Ru2B3 (P63/mmc): theory against experiment

Lattice constant a: calculated: PBE 2.917 Å; r2SCAN 2.909 Å; PBEsol 2.891 Å | lab: 2.904 Å (W2B5 type, arc-melted, X-ray powder diffraction)
Volume: calculated: LDA 9.07 Å³/atom; SCAN+rVV10 9.26 Å³/atom; r2SCAN 9.35 Å³/atom; r2SCAN+D3(BJ)-ATM 9.299 Å³/atom; PBE 9.442 Å³/atom; SCAN 9.233 Å³/atom; PBEsol 9.231 Å³/atom; HSE06 9.185 Å³/atom; WC 9.267 Å³/atom; revTPSS 9.24 Å³/atom; PET-OMat-S (machine-learned potential) 9.455 Å³/atom; r2SCAN+rVV10 9.328 Å³/atom; HISS 9.074 Å³/atom; OFR2 9.344 Å³/atom | lab: 9.36 Å³/atom (diffraction)
Density: calculated: r2SCAN 8.33 g/cm³; LDA 8.59 g/cm³; revTPSS 8.43 g/cm³; PBEsol 8.439 g/cm³; PBE 8.245 g/cm³ | lab: 8.32 g/cm³ (hexagonal, theoretical density)